Calculated properties

When NbNiSi [P4/nmm] is calculated with SCAN, the average volume per atom is 13.4 Å^3/atom.

When RuCo₂NiSi₈ [P4/mmm] (biaxially strained by +2% in the (001) plane) is calculated with DFT-PBEsol, the average volume per atom is 13.3 Å^3/atom.

When ordered InP₀.₂₅As₀.₂₅Sb₀.₅ [R3m] (at a pressure of 0.5 GPa) is calculated with DFT (LDA), the average volume per atom is 29.6 Å^3/atom.

We ran SCAN on ZnAlPS [R3m] and found that its average volume per atom is 19.9 Å^3/atom.

We ran PET-MAD-S 1.6 (machine-learned potential) on ordered CdS₀.₂₅Se₀.₂₅Te₀.₅ [R3m] (biaxially strained by -1% in the (0001) plane) and found that its average volume per atom is 30.6 Å^3/atom.

When CSe₂ [R-3c] is calculated with r²SCAN+D3(BJ), the average volume per atom is 29.4 Å^3/atom.

We ran DFT-PBEsol on BaMgPH [P6₃mc] (biaxially strained by -2% in the (0001) plane) and found that its average volume per atom is 21.8 Å^3/atom.

We ran DFT-PBEsol on ordered Cd₀.₄Hg₀.₄Zn₀.₂Se [R3m] (biaxially strained by +1.2% in the (10-10) plane) and found that its average volume per atom is 27.5 Å^3/atom.

We ran DFT-PBEsol on BaCdPb [P6₃/mmc] and found that its average volume per atom is 33.5 Å^3/atom.

When Pd₃Zn [Pm-3m] is calculated with DFT-PBEsol, the average volume per atom is 14.2 Å^3/atom.

When ordered In₀.₅Ga₀.₂₅Al₀.₂₅As [I-42m] is calculated with DFT-PBEsol, the average volume per atom is 25.3 Å^3/atom.

When Au₃NbS₃Te [R3m] is calculated with DFT-r2SCAN, the average volume per atom is 26.8 Å^3/atom.

When AlInGaBAs₄ [Pm] (at a pressure of 3 GPa) is calculated with PET-OMat-S (machine-learned potential), the average volume per atom is 21.4 Å^3/atom.

When CuHg₂BS₄ [I-4] (+0.75% strain applied along the [100] axis) is calculated with PET-OMat-S (machine-learned potential), the average volume per atom is 19.7 Å^3/atom.

When LaPtSb [F-43m] is calculated with DFT (LDA), the average volume per atom is 25.2 Å^3/atom.

When TiSe₂ [P6₃mc] (biaxially strained by -1.6% in the (0001) plane) is calculated with r²SCAN+D3(BJ), the average volume per atom is 21.7 Å^3/atom. Measurements on unstrained TiSe2 (P-3m1) find a volume of 21.80 Å³/atom (diffraction).

When B3 AlAs is calculated with rSCAN, the average volume per atom is 22.8 Å^3/atom. Experiment gives it a volume of 22.67 Å³/atom (diffraction).

We ran r²SCAN+D3(BJ)-ATM on ordered CdS₀.₂₅Te₀.₇₅ [Pmm2] and found that its average volume per atom is 32.1 Å^3/atom.

We ran vdW-DF2 on GdSF [P4/nmm] and found that its average volume per atom is 18.1 Å^3/atom. In experiments on it, the volume is 16.75 Å³/atom (diffraction).

When ordered Hg₀.₂₅Cd₀.₇₅Se₀.₅Te₀.₅ [Cmm2] is calculated with DFT-r2SCAN, the average volume per atom is 32.1 Å^3/atom.

When Al₂Ga₃N₃O₃ [Pmm2] is calculated with DFT-r2SCAN, the average volume per atom is 11.9 Å^3/atom.

When Mg₂VO₃ [C2/m] is calculated with HSE12, the average volume per atom is 9.4 Å^3/atom.

We ran r²SCAN+D3(BJ) on S [Cmcm] and found that its average volume per atom is 23.9 Å^3/atom. When S (Fddd) is measured, the volume is 26.15 Å³/atom (293 K, diffraction).

We ran PET-OMAD-S+D3(BJ) (machine-learned potential) on hexagonal LiO (-1.5% strain applied along the [11-20] axis) and found that its average volume per atom is 7.6 Å^3/atom. Experiment gives unstrained LiO (P63/mmc) a volume of 8.47 Å³/atom (diffraction).